MnP-type zirconium monotelluride by optB88-vdW => density of states within about 0.4 eV of the Fermi energy 0.518 states/eV per atom
Ga2Al2BAs5 (R3m), +1.5% biaxial strain in the (10-10) plane by GFN1-xTB (tight binding) => average volume per atom 21.2 A^3/atom
TiIrRhIn (I-4m2) by r2SCAN => heat of formation -0.73 eV/atom
InGaP2 (Pmc2_1) by LDA => heat of formation -0.30 eV/atom
CdSb2 (I4_122), -1.5% biaxial strain in the (110) plane by r2SCAN => ΔE vs. the undeformed cell 3.743 meV per atom, mean in-plane stress (negative in compression) -1.285 GPa
TiAu2 (I4/mmm) by HISS => average volume per atom 17.2 A^3/atom; vs experiment: volume 16.74 Å³/atom (diffraction)
NbWSe2Te2 (P-6m2) by rVV10 => calculated bandgap energy 0.00 eV
Nb5Ag (Cmmm), -3% uniaxial strain along [100] by PBEsol => average volume per atom 17.2 A^3/atom
LaCu2BiO2S2 (P4mm) by SevenNet-l3i5 (machine-learned potential) => heat of formation -1.37 eV/atom
tetragonal germanium dioxide, +0.8% uniaxial strain along [110] by rigid-ion Morse (force field) => ΔE vs. the undeformed cell 0.804 meV per atom, σ (uniaxial, tension positive) 3.386 GPa
tetragonal silicon disulfide (I-42d) by HSE06 => calculated bandgap energy 4.20 eV
Sc3GeTe2 (P-3m1), on the lattice of Y3GeTe2 by PBEsol => resistivity ρ at 300 K 55.2 micro-ohm cm
Mg2CdZn2Te5 (I-4m2) by PET-MAD-S 1.6 (machine-learned potential) (remark: without LO-TO splitting) => highest-frequency Γ mode without LO–TO splitting 304 cm^-1
Tl2HgSiSe4 (I-42m), +3% biaxial strain in the (100) plane by PBEsol => wavenumber of the lowest-lying optical phonon at the Brillouin zone centre (negative if imaginary) 21.11 cm^-1
L21 NbRu2Al by MS0 => calculated bandgap energy 0.00 eV
CoNi2Ge3 (P4/mmm) by LDA (remark: doubtful: it includes the strain energy of another functional's geometry) => heat of formation -0.12 eV/atom